Calculated properties

| crystal | space group | system | method | remark | result | measured |
|---|---|---|---|---|---|---|
| NbC | P63/mmc | - | r2SCAN meta-GGA | - | density of states within about 0.4 eV of the Fermi level 0.432 states/eV per atom | - |
| 3C-silicon carbide | F$\bar{4}$3m | - | PET-OMat-S (machine-learned potential) | - | volume 10.5 Å³/atom | volume 10.35 Å³/atom (diffraction) |
| Janus SnSSe | P3m1 | 2D form, 5L | PBE+D3(BJ) | doubtful | ionization energy 6.35 eV | - |
| wurtzite gallium phosphide | - | - | PW91 | - | volume 21.2 Å³/atom | GaP (F-43m): volume 20.24 Å³/atom (diffraction) |
| RhCu3 | Cmmm | - | PET-OMat-S (machine-learned potential) | - | volume 12.5 Å³/atom | - |
| (100)-oriented monoclinic TiMo$_{5}$ surface | P2/m | slab thickness = 5.5 Å | GGA-PBE | - | mean distance to the nearest neighbour 2.531 Å; distance between the film's outermost nuclei 4.045 Å; shortest distance between two atoms 2.475 Å | - |
| (11$\bar{2}$0)-oriented O3-sodium cobalt oxide surface | R$\bar{3}$m | slab thickness = 10.1 Å | r2SCAN+rVV10 | - | computed smallest direct gap 0.528 eV | - |
| ordered Al$_{0.5}$In$_{0.25}$Ga$_{0.25}$Te$_{0.25}$Se$_{0.75}$ | - | 2D form | DFT-LDA | doubtful | ionization energy 5.94 eV | - |
| tetragonal ordered Hf$_{0.75}$Zr$_{0.25}$O$_{2}$ | I$\bar{4}$2m | neutral Li interstitial (Li$_{i}$), 24-atom supercell | mBJ | - | net spin moment of the cell 1 μB; largest spin moment on one atom 0.266 μB | - |
| rhombohedral Cs$_{2}$CdSe$_{2}$O$_{6}$ | R$\bar{3}$m | Cd-site Zn (ZnCd), 1 of 4 replaced | PBE0@PBE | - | computed widest gap near the Fermi level 6.196 eV; computed gap between filled and empty levels 6.196 eV | - |
| CsRbPbSnCl6 | P2/m | - | GGA-PBEsol | - | computed band gap 1.41 eV | - |
| TiNbCN | R3m | neutral N interstitial, 28-atom cell, from the pure elements | MACE-MPA-0 (machine-learned potential) | - | formation energy 2.46 eV | - |